First-principles data

crystal	symmetry	case	theory	remark	result	observed
Mo2CoNi	Pmm2, No. 25	-	r²SCAN+rVV10	-	DOS near EF (about ±0.4 eV) 0.806 states/eV per atom	-
MgY3C	Pm-3m, No. 221	-	BLYP	-	DOS near EF (about ±0.4 eV) 1.002 states/eV per atom	-
Cu6TiIn	P21/m, No. 11	superlattice with 2/2 periodicity	HISS	-	DOS near EF (about ±0.4 eV) 0.298 states/eV per atom	-
Cr6CuPt	Pm-3, No. 200	superlattice with 1/1 periodicity	r2SCAN	-	DOS near EF (about ±0.4 eV) 1.155 states/eV per atom	-
Fe3Pt	Pmmn, No. 59	-	r2SCAN	-	DOS near EF (about ±0.4 eV) 0.818 states/eV per atom; spin polarization P close to the Fermi level -67.98 %; largest atomic spin magnetic moment 2.936 Bohr magnetons	Fe3Pt (Pm-3m): ordered moment = 2.7 μB (for Fe)
ordered Cr3Sn0.5Ge0.5	P-6m2, No. 187	superlattice with 1/1 periodicity	AM05	-	DOS near EF (about ±0.4 eV) 1.248 states/eV per atom	-
hcp Sn	P63/mmc, No. 194	-	TPSS	-	DOS near EF (about ±0.4 eV) 0.538 states/eV per atom	-
Sc6Ru4FeCo	P4/mmm, No. 123	superlattice with 1/1 periodicity	HISS	doubtful	DOS near EF (about ±0.4 eV) 0.344 states/eV per atom	-
CoAgPtNiAl4	Pmm2, No. 25	superlattice with 2/2 periodicity	PBEsol	-	DOS near EF (about ±0.4 eV) 0.406 states/eV per atom	-
Sc2HfTiRu2Co2	P4mm, No. 99	superlattice with 1/1 periodicity	r2SCAN	-	DOS near EF (about ±0.4 eV) 0.371 states/eV per atom; spin polarization P close to the Fermi level 29.06 %; largest atomic spin magnetic moment 1.240 Bohr magnetons	-
CuSiAsTe	R3m	-	OFR2	-	DOS near EF (about ±0.4 eV) 0.292 states/eV per atom	-
K2FeRuO6	Fm-3m, No. 225	superlattice with 1/1 periodicity	PBEsol	doubtful	DOS near EF (about ±0.4 eV) 0.491 states/eV per atom; spin polarization P close to the Fermi level 6.03 %; largest atomic spin magnetic moment 2.875 Bohr magnetons	-